Al4AuCuY6 (space group I4/mmm), at the lattice parameters of Sc6CuAuAl4; r2SCAN+rVV10; density of states within about 0.4 eV of the Fermi level: 0.518 states/eV per atom
Hf4SnS9Se (space group P3m1), at 4 GPa; HSE06+D3; calculated band gap: 1.0 eV
cubic Laves phase Mo2Zr; MACE-MPA-0 (machine-learned potential); volume: 18 Å³/atom; vs experiment: volume = 18.15 Å³/atom (diffraction)
ScSCl (space group Pmmn); RPA@r2SCAN; formation energy: -2.3 eV/atom
Co5Al7 (space group Amm2); DFT (PBEsol); longest distance from Al to its first shell of neighbours: 2.877 Å
AgCo4Ni3 (space group Cm); PET-OMat-S (machine-learned potential) (remark: without LO-TO splitting); highest zone-center phonon frequency: 293 cm-1
InAgAuCo (space group I-4m2), at 1.5 GPa; DFT (PBEsol); volume: 16 Å³/atom
CuMg2 (space group P4/mmm); AM05; density of states within about 0.2 eV of the Fermi level: 0.387 states/eV per atom; mean Fermi velocity: 9.227 10⁵ m/s
NiB4 (space group R-3m), under biaxial strain of +1.6% in the (0001) plane; r2SCAN meta-GGA; volume: 7 Å³/atom
HgCd3S4 (space group Amm2), under biaxial strain of +0.75% in the (010) plane; r2SCAN meta-GGA; calculated smallest direct gap: 1.106 eV
Sn2Pd4MgSr (space group R-3m); DFT (PBEsol); formation energy: -0.7 eV/atom
COS (space group R3m), at 3 GPa; optB88-vdW; mean electron effective mass: 1.52 m_e
Ga7AlTe8 (space group P3m1); r2SCAN+D3(BJ); elastic constant C33: 27.80 GPa; elastic constant C44: 8.59 GPa; Poisson's ratio (Hill average): 0.231
C6H6Se4 (space group P21), at 1 GPa; HSE06+D3; calculated smallest direct gap: 1.646 eV
RhMnP (space group P-62m); HSE12s; density of states within about 0.2 eV of the Fermi level: 0.294 states/eV per atom; spin polarisation near the Fermi level: 7.94 %; largest spin moment on one atom: 4.439 μB
NiPt2Zr (space group I4/mmm); HSE06 hybrid DFT (remark: without LO-TO splitting); highest zone-center phonon frequency: 197 cm-1
MnZnF4 (space group P-1); r2SCAN+rVV10 (remark: not the ground state); formation energy: -2.8 eV/atom
AlN (space group Fm-3m), -1.5% uniaxial strain along [001]; TASK; mean electron effective mass: 0.33 m_e
Cu3Cr2Ge (space group P63/mmc); OFR2 (remark: not the ground state); net magnetic moment: 1.3 μB/atom
Ga4InP3Sb2 (space group Imm2), -0.8% [001] uniaxial strain; DFT (PBEsol); energy relative to the unstrained cell: 0.348 meV/atom; uniaxial stress, positive in tension: -0.541 GPa
PtNiSe2 (space group Pnnm); DFT (PBEsol); volume: 17 Å³/atom
La4SbAs2Te (space group P2/m); DFT (PBEsol); density of states within about 0.2 eV of the Fermi level: 0.320 states/eV per atom; shear modulus (Hill average): 36.75 GPa; Young's modulus (Hill average): 92.98 GPa; Poisson's ratio (Hill average): 0.265; longitudinal speed of sound in a polycrystal: 4.220 km/s; transverse speed of sound in a polycrystal: 2.386 km/s
Fe4TaHf2Ge4 (space group Immm); DFT (PBEsol); density: 11.14 g/cm³; mean distance to the nearest neighbour: 2.448 Å; lattice constant a: 3.821 Å; lattice constant b: 6.478 Å; lattice constant c: 12.66 Å; mean distance from the Ta site to its 6 nearest neighbours: 2.698 Å
Cu2Co7Y3 (space group R-3m); r2SCAN+rVV10; density of states within about 0.4 eV of the Fermi level: 0.625 states/eV per atom; spin polarisation near the Fermi level: -38.21 %; largest spin moment on one atom: 1.639 μB